First-principles data

| Compound | Space group | Case | Method | Remark | Result | expt. |
|---|---|---|---|---|---|---|
| Sr₂Au₄AlSn₃ | P4̄m2 | - | r²SCAN | - | lattice constant a 4.583 Å; lattice constant c 11.41 Å | - |
| Ba₂BiTaO₆ | R3̄ | selenium at the tantalum position, 1 in 4 | r²SCAN | - | calculated widest gap near the Fermi level 2.430 eV; calculated gap between filled and empty levels 0.000 eV | Ba2BiTaO6 (R-3): band gap = 3.2 eV (film, 40 nm, optical absorption) |
| ZrMn3In6 | Pm | - | PBEsol+DMFT | - | largest lasting moment of a d shell in the paramagnet 3.658 μB; largest instantaneous moment of a d shell 3.775 μB | - |
| L12 Fe3Ga | Pm-3m | Cd substituting for Ga, 1 in 8 | BEEF-vdW | - | density of states within about 0.4 eV of the Fermi level 0.634 states/eV per atom; spin polarisation near the Fermi level -48.30 %; net spin moment of the cell 56.68 μB; largest spin moment on one atom 2.443 μB | - |
| MgIr₄ | - | slab cut parallel to the (110) plane, about 13 Å thick ({210} on the underlying cubic axes), with Ru for the outermost Ir | optB88-vdW | - | density of states within about 0.2 eV of the Fermi level 1.061 states/eV per atom | - |
| Ca₂PtAu (110) | P2₁/m | 10.2 Å film | SCAN+rVV10 | doubtful: it includes the strain energy of another functional's geometry | surface energy 1.25 J/m2 | - |
| Y₂VIrRh₂ | C2/m | - | PET-OMAD-S (machine-learned potential) | - | shear modulus (Hill average) 57.02 GPa; Young's modulus (Hill average) 152.4 GPa; highest zone-centre vibration of the computed cell 269.1 cm⁻¹; energy of mixing from Y2VIr3 and Y2VRh3 in the R-3m structure -0.077 meV/atom; Poisson's ratio (Hill average) 0.336; longitudinal speed of sound in a polycrystal 4.790 km/s | - |
| CdSn₃Se₄ | P4/mmm | - | PET-MAD-S 1.6 (machine-learned potential) | - | lowest optical phonon at the zone centre (negative if imaginary) -30.25 cm⁻¹ | - |
| Ti4Ru5Al | P4/mmm | (101) surface, 11.9 Å film | r2SCAN+SOC | - | work function 3.55 eV | - |
| CaMg₆Pr | P6̄m2 | - | GGA-PBEsol | - | density of states within about 0.4 eV of the Fermi level 1.502 states/eV per atom; spin polarisation near the Fermi level 51.49 %; largest spin moment on one atom 2.332 μB | - |
| VCo₄Al₅ (110) | P4/mmm | 7.9 Å film | r²SCAN | - | mean distance to the nearest neighbour 2.414 Å; distance between the film's outermost nuclei 6.222 Å; shortest distance between two atoms 2.371 Å | - |
| Au₆ZnGa | C2/m | neutral gold monovacancy (next to 8 Au, 2 Ga and 2 Zn), 32-atom cell | HSE | doubtful | density of states within about 0.4 eV of the Fermi level 0.224 states/eV per atom | - |
| Y₃PdZn₂ | P4/mmm | - | r²SCAN | - | lattice constant a 3.546 Å; lattice constant c 10.57 Å | - |
| CdHgO₂ (112̄0) | R3̄m | 5.2 Å film | LDA | - | electron affinity 4.27 eV | - |
| reidite (ZrSiO4) | I41/a | Be substituting for Si, 1 in 4 | HSE | - | lattice constant a 4.737 Å; lattice constant c 10.47 Å; mean distance from the doped site to its 4 nearest neighbours 1.674 Å; change in volume per atom 0.077 % | - |
| CaSb | R3m | Pb substituting for Sb (site 2 of 2), 1 in 16 | r²SCAN | - | lattice constant a 4.886 Å; lattice constant c 19.27 Å; mean distance from the doped site to its 7 nearest neighbours 3.189 Å; change in volume per atom 0.311 % | - |
| CuIn₂Se₃Cl (010) | Cm | 6.1 Å film | r²SCAN | - | surface energy 0.49 J/m2 | - |
| hexagonal lanthanum oxysulphide (112̄0) | - | 6.0 Å film | HSE06@PBE | - | calculated smallest direct gap 3.478 eV | - |
| Co₂Ni₃Cu | P3̄m1 | - | r²SCAN | - | density of states within about 0.4 eV of the Fermi level 0.950 states/eV per atom; spin polarisation near the Fermi level -69.18 %; largest spin moment on one atom 1.988 μB | - |
| Ni₄Zn | - | slab cut parallel to the (110) plane, about 12 Å thick ({210} on the underlying cubic axes) | BEEF-vdW | - | work function 4.70 eV | - |
| Sr₂Pt₃Zn₆ (101̄0) | P6̄2m | 20.0 Å film | r²SCAN | - | surface energy 0.95 J/m2 | - |
| Au₅Cu₄ | I4/mmm | - | EAM (force field) | doubtful: it relaxed to a cell whose proportions differ from the given one's by over 8% | shear modulus (Hill average) 34.52 GPa; Young's modulus (Hill average) 95.80 GPa; elastic constant C11 205.1 GPa; elastic constant C12 96.15 GPa; elastic constant C13 130.3 GPa; elastic constant C33 157.8 GPa | - |
| LaYPd4Al2 | P-6m2 | neutral Pd vacancy (10-fold site), 32-atom cell, from the pure elements | GGA-PBEsol | - | formation energy 1.83 eV | - |
| SrTaF₇ (010) | P2₁/m | 10.8 Å film | HSE12s | doubtful: it includes the strain energy of another functional's geometry | surface energy 0.25 J/m2 | - |